| Compound | Symmetry | System | Method | Remark | Result | expt. |
|---|---|---|---|---|---|---|
| rhombohedral LaGaO3 | R-3c | - | DD-RSH-CAM | - | calculated largest eigenvalue gap in the neighborhood of the Fermi level 6.711 eV; calculated gap between the highest occupied and lowest unoccupied levels 6.711 eV | LaGaO3 (Pnma): band gap = 4.4 eV |
| Al8As7Sb | Cm | neutral Al-on-As antisite (site 4 of 7), 32-atom cell | PBEsol | doubtful: the moment doesn't fit the electron count, so bands are partly filled on this k-mesh | total spin magnetic moment of the cell 1 μ_B; max. atomic spin moment m_s 0.155 μ_B | - |
| AgCo2Cu | #160 | (11-20) surface, 7.8 Å thick layer | r²SCAN | - | near-Fermi-level density of states (DOS, window half-width ≈ 0.2 eV) 0.573 states/eV per atom; spin polarisation in the vicinity of the Fermi level -44.02 %; max. atomic spin moment m_s 2.112 μ_B | - |
| YLu3Cu4C4 | I-42m | - | PBEsol | - | cell volume per atom 14.8 Å³ per atom | - |
| Cd3Zn4O7 | Cm | neutral Cd vacancy (site 1 of 3), 28-atom cell | AM05 | doubtful: the moment doesn't fit the electron count, so bands are partly filled on this k-mesh | calculated largest eigenvalue gap in the neighborhood of the Fermi level 0.369 eV; calculated gap between the highest occupied and lowest unoccupied levels 0.000 eV | - |
| Ni9W4 | #166 | (10-11) surface, 11.8 Å thick layer | r2SCAN+rVV10 | - | near-Fermi-level density of states (DOS, window half-width ≈ 0.2 eV) 1.063 states/eV per atom | - |
| Ag3Au | #139 | - | HSE06 | doubtful | near-Fermi-level density of states (DOS, window half-width ≈ 0.4 eV) 0.233 states/eV per atom | - |
| HfP2Y | #166 | (11-20) surface, 7.6 Å thick layer | WC | - | near-Fermi-level density of states (DOS, window half-width ≈ 0.2 eV) 0.425 states/eV per atom | - |
| BiCd2SbTl6 | #6 | - | SevenNet-0 (machine-learned potential) | doubtful: it relaxed to a cell whose proportions differ from the given one's by over 8% | ΔH_f 0.01 eV atom⁻¹ | - |
| As2CaTa | #166 | lanthanum substituting for calcium (LaCa), 1 of 7 replaced | LDA | doubtful: it includes the strain energy of another functional's geometry | energy of substitution -0.29 eV | - |
| Au2Pd | #166 | - | PET-OMat-S (machine-learned potential) | - | ΔH_f -0.07 eV atom⁻¹ | - |
| NTi4 | #221 | - | HSE06 | - | cell volume per atom 14.2 Å³ per atom | - |
| La13Zn2 | #2 | gallium substituting for zinc (GaZn), 1 of 4 replaced | SG4 | doubtful: it includes the strain energy of another functional's geometry | energy of substitution -0.62 eV | - |
| Zr3Ta2Ge3 | P63/mcm | Y substituting for Zr, 1 in 12 | r2SCAN+rVV10 | - | near-Fermi-level density of states (DOS, window half-width ≈ 0.4 eV) 0.501 states/eV per atom | - |
| AuCu2Mg | #139 | palladium substituting for gold (PdAu), 11.1% Pd-doped | r²SCAN | - | near-Fermi-level density of states (DOS, window half-width ≈ 0.4 eV) 0.283 states/eV per atom | - |
| Mo3V | #225 | (110) surface, 4.4 Å thick layer | HSE06 | - | near-Fermi-level density of states (DOS, window half-width ≈ 0.2 eV) 0.870 states/eV per atom | - |
| ordered GaTe0.5Se0.375S0.125 | #1 | - | PBE0 | - | calculated largest eigenvalue gap in the neighborhood of the Fermi level 1.472 eV; calculated gap between the highest occupied and lowest unoccupied levels 1.472 eV | - |
| CaLa2O6Ru | #14 | - | PBEsol+SOC | - | max. atomic spin moment m_s 1.396 μ_B; magnitude of the largest atomic orbital magnetic moment 0.093 μ_B | - |
| CaCdI4 | #12 | - | r2SCAN+D3(BJ)+SOC | - | hole effective mass (harmonic mean over directions) 0.691 m_e | - |
| Ag2Al3La2 | #12 | silicon substituting for aluminum (SiAl) (5-fold site), 1 of 12 replaced | SG4 | - | near-Fermi-level density of states (DOS, window half-width ≈ 0.4 eV) 0.623 states/eV per atom | - |
| Tl2MnSnTe4 | I-42m | - | optB88-vdW | not the ground state | max. atomic spin moment m_s 4.393 μ_B | - |
| Ga4PAsSb2 | Pmm2 | neutral As-on-Ga antisite (next to 2 P and 2 Sb), 32-atom cell, from the pure elements | HSE06 | doubtful: it includes the strain energy of another functional's geometry | E_f 1.74 eV | - |
| InIr2Nb2 | #127 | (100) surface, 7.7 Å thick layer | PET-OMat-S (machine-learned potential) | - | E_surf 2.01 J/m^2 | - |
| GeSi5Sn6 | #6 | aluminum substituting for silicon (AlSi) (site 3 of 5), 1 of 10 replaced | HISS | - | near-Fermi-level density of states (DOS, window half-width ≈ 0.4 eV) 0.142 states/eV per atom | - |